Calculations on orthorhombic carbon suboxide (C3O2) (space group Cmce, #64) with rev-vdW-DF2 yield a volume of 14.8 Å³/atom.
With r²SCAN, we obtain for orthorhombic Al5 Co6 Ta1 (space group Cmmm, #65) a volume of 11.9 Å³/atom.
With GGA-PBEsol, we obtain for monoclinic ordered Ge0.75Si0.25 (space group P2_1/m, #11) a volume of 22.2 Å³/atom.
With r²SCAN, we obtain for orthorhombic Al1 Cs1 Te2 (space group Immm, #71) (at p = 8 GPa) a volume of 31.2 Å³/atom.
With PET-OMat-S (machine-learned potential), we obtain for PrPtPdIn (space group P63mc) a volume of 21.9 Å³/atom.
Calculations on Cd3Zn2STe4 (space group Cm) (at 3 GPa) with HSE yield a volume of 28.8 Å³/atom.
Calculations on Ba2HfSe4 (space group I4/mmm) with r²SCAN yield a volume of 31.1 Å³/atom.
Calculations on tetragonal Fe2 Ni2 Pd1 Pt1 (space group P4/mmm, #123) with HSE (remark: doubtful: it relaxed to a cell whose proportions differ from the given one's by over 8%) yield a volume of 13.1 Å³/atom.
Calculations on orthorhombic Cu6 Ga1 Sb1 (space group Pmm2, #25) (at p = 10 GPa) with r²SCAN yield a volume of 12.5 Å³/atom.
In the lab, unstrained C6H18AlCl3N2 (Pnma) shows a volume of 10.38 Å³/atom (203 K, diffraction). With rVV10, we obtain for orthorhombic C6H18AlCl3N2 (space group Pnma, #62) (ε_[100] = +1%, uniaxial) a volume of 9.8 Å³/atom.
Calculations on orthorhombic As4 Pt4 Y3 (space group Immm, #71) with r2SCAN+rVV10 yield a volume of 19.5 Å³/atom.
When C10H4N4S4 (P21/c) is measured, the volume is 13.06 Å³/atom (291 K, diffraction). With DFT-LDA, we obtain for C10H4N4S4 (space group P21/c) a volume of 11.4 Å³/atom.
Calculations on monoclinic Al3 S1 Se2 (space group C2/m, #12) (Immm-ordered) with r²SCAN yield a volume of 19.1 Å³/atom.
Calculations on monoclinic C2H4N2S2 (space group P2_1/c, #14) (at p = 3 GPa) with rVV10 yield a volume of 10.6 Å³/atom.
With GGA-PBEsol, we obtain for rhombohedral Co1 Mn5 Ni1 (space group R3m, #160) (-1% biaxial strain parallel to (0001)) a volume of 10.1 Å³/atom.
Experiment gives unstrained Cu (Fm-3m) a volume of 11.81 Å³/atom (diffraction). Calculations on Cu (space group Fm-3m) (+3% uniaxial strain along [001]) with GFN1-xTB (tight binding) yield a volume of 14.1 Å³/atom.
Experiment gives Pt1 Te1 (P63/mmc) a volume of 19.93 Å³/atom (diffraction). Calculations on hexagonal Pt1 Te1 (space group P6_3/mmc, #194) with MACE-MPA-0 (machine-learned potential) yield a volume of 22.6 Å³/atom.
Calculations on triclinic Bi1 I4 Te2 (space group P-1, #2) with HSE06+D3 yield a volume of 44.6 Å³/atom.
With rVV10, we obtain for C20H10Cl8O4 (space group P-1) a volume of 12.7 Å³/atom.
Calculations on tetragonal Cd1 Y2 Zn2 (space group P4/mbm, #127) with HSE yield a volume of 23.2 Å³/atom.
With r²SCAN, we obtain for BaSnScNbO6 (space group R3m) a volume of 14.0 Å³/atom.
Calculations on triclinic Al1 Se2 (space group P-1, #2) with rev-vdW-DF2 yield a volume of 25.8 Å³/atom.
With HSE12, we obtain for Hf4Zr2FeAs2 (space group Amm2) (-1% uniaxial strain along [010]) a volume of 18.8 Å³/atom.
With r²SCAN, we obtain for ScPt6Ag (space group P4/mmm) (+0.8% biaxial strain in the (001) plane) a volume of 15.8 Å³/atom.
When MnSi (P213) at ambient pressure is measured, the volume is 11.82 Å³/atom (diffraction). With SevenNet-0 (machine-learned potential), we obtain for B20 manganese monosilicide (space group P2_13, #198) (at p = 15 GPa) a volume of 10.7 Å³/atom.
Calculations on Re5Si (space group Cmmm) with GGA-PBEsol yield a volume of 14.3 Å³/atom.
With EAM (force field), we obtain for rhombohedral Ag6 Au1 (space group R-3m, #166) (at p = 5 GPa) a volume of 16.7 Å³/atom.
With rev-vdW-DF2, we obtain for monoclinic I4 K1 Sb1 (space group C2/m, #12) (+1.5% biaxial strain parallel to (100)) a volume of 43.3 Å³/atom.
Calculations on monoclinic Ag1 Au3 Cu10 Mg2 (space group Cm, #8) with PET-MAD-S 1.6 (machine-learned potential) yield a volume of 14.2 Å³/atom.
Calculations on monoclinic Ir2 Ni1 Se4 (space group C2/m, #12) with PET-OMat-S (machine-learned potential) yield a volume of 18.7 Å³/atom.
As measured, CoSe2 (Pa-3) has a volume of 16.76 Å³/atom (diffraction). Calculations on CoSe2 (space group C2/m) with rev-vdW-DF2 yield a volume of 17.5 Å³/atom.
With HSE, we obtain for SrCF (space group C2/m) a volume of 17.9 Å³/atom.